Computed values

When CsCl-type CuBe is calculated with r²SCAN+rVV10, the cell volume per atom is 9 Å3/atom. As measured, CuBe (Pm-3m) has a volume of 9.82 Å³/atom (diffraction).
When CsInH4 [R3m] is calculated with r²SCAN, static, by perturbation theory, the powder-averaged static SHG coefficient is 0.71 pm/V and the max. static d_eff (all polarizations parallel) is 1.08 pm/V.